{"compound": "AlGa₃P₄", "space_group": "Amm2, No. 38", "method": "DFT (PBEsol)", "volume [Å³/atom]": 21.3}
{"compound": "SnSi₂Ge₃", "space_group": "I4̄m2, No. 119", "system": "+2% uniaxial strain along [001]", "method": "GFN1-xTB (tight binding)", "volume [Å³/atom]": 24.7}
{"compound": "VMoPt₄", "space_group": "Pmmm, No. 47", "method": "HSE06 hybrid DFT", "volume [Å³/atom]": 14.6}
{"compound": "Hf2ZrSSe5", "space_group": "Cm", "method": "PET-OMAD-S+D3(BJ) (machine-learned potential)", "volume [Å³/atom]": 22.2}
{"compound": "ilmenite-type ZnSnO3", "space_group": "R-3", "method": "DFT (PBEsol)", "volume [Å³/atom]": 11.5}
{"compound": "Sc₂Ti₄C₃", "space_group": "C2/m, No. 12", "method": "HSE06 hybrid DFT", "volume [Å³/atom]": 14.3}
{"compound": "BeO (beryllium monoxide)", "space_group": "F4̄3m, No. 216", "system": "+1% biaxial strain in the (110) plane", "method": "r2SCAN meta-GGA", "volume [Å³/atom]": 7.0, "lab value": "unstrained BeO (P63mc): volume 6.90 Å³/atom (diffraction)"}
{"compound": "AgHg₂AlSe₂S₂", "space_group": "Cm, No. 8", "method": "r2SCAN+SOC", "volume [Å³/atom]": 25.2}